Within PBEsol, orthorhombic LaCo2B2 (Fddd, no. 70) (constrained to the YCo2B2 lattice) is found to have a calculated band-gap energy of 0.00 eV. Experiment gives unstrained LaCo2B2 (I4/mmm) a band gap of 0 eV (metallic, no gap).
MnAl2 (P4/mmm) was studied in PBEsol, where its DOS near EF (about ±0.4 eV) equals 0.644 states/eV per atom, its degree of spin polarisation around EF equals 1.69 % and its largest single-site spin moment (m_max) equals 1.347 Bohr magnetons.
orthorhombic VMoSi2 (Pmm2, no. 25) was studied in PBEsol, where its lowest zone-centre optic mode frequency (negative when imaginary) equals 165.3 cm^-1, its electron-phonon mass enhancement parameter λ equals 0.429 and its mean free path of electrons at 300 K equals 5.024 nm.
Cs2SeF2Cl4 (I4/mmm) was studied in HSE06 (remark: without LO-TO splitting), where its highest phonon wavenumber at q = 0 (without LO–TO splitting) equals 473 cm^-1.
Within BEEF-vdW, orthorhombic TiTa3Si2 (Fmm2, no. 42) is found to have a DOS near EF (about ±0.2 eV) of 0.627 states/eV per atom.
monoclinic Zr2SnSe5Te (Cm, no. 8) was studied in rVV10, where its DOS near EF (about ±0.4 eV) equals 0.303 states/eV per atom, its Hill shear modulus equals 12.87 GPa, its E_Hill equals 33.72 GPa, its highest Γ-point phonon frequency of the simulation cell equals 231.4 cm^-1 and its Poisson's ratio (Hill) equals 0.310.
Within HSE06, rock-salt GeSe (Fm-3m) is found to have a formation energy from the elements of -0.15 eV per atom. Experimentally, GeSe (Pnma) has a formation enthalpy of -50.3 kJ/mol, or -0.261 eV/atom (298.15 K, fluorine combustion calorimetry).
Mg4Zn4S7Se (P3m1) was studied in PBEsol, where its orientationally averaged refractive index in the long-wavelength limit equals 2.275.
tetragonal YSbO4 (I4_1/a, no. 88) was studied in PBEsol (remark: doubtful), where its orientationally averaged effective hole mass (harmonic average) equals 3.608 mₑ.
Within HSE06, cubic BaSrZnTeO6 (F-43m, no. 216) is found to have an atomic volume of 13.0 Å3/atom.
monoclinic Ag2CdSiSeTe3 (Cm, no. 8) (-3.6% biaxial strain in (100), no Poisson relaxation) was studied in HSE06, where its lowest zone-centre optic mode frequency (negative when imaginary) equals 20.62 cm^-1.
Within M08-SO, BeCdSn2P4 (I-4) is found to have a calculated lowest direct band-gap energy E_dir of 3.394 eV.
Within optB88-vdW, Hf3ZrCN3 (Pmm2) (remark: doubtful: the k-mesh, or the interpolation on it, may be too coarse) is found to have a DOS near EF (about ±0.2 eV) of 0.299 states/eV per atom.
trigonal V3S5Se (P3m1, no. 156) was studied in r2SCAN+D3(BJ), where its lowest zone-centre optic mode frequency (negative when imaginary) equals 28.37 cm^-1.
rhombohedral TlHF2 (R-3m, no. 166) was studied in PBEsol, where its calculated band-gap energy equals 3.74 eV.
Ba3SrNb2O9 (P-3m1) was studied in r2SCAN+D3(BJ)+SOC, where its atomic volume equals 15.5 Å3/atom. Experimentally, Ba3SrNb2O9 (P63/mmc) has a volume of 16.33 Å³/atom (diffraction).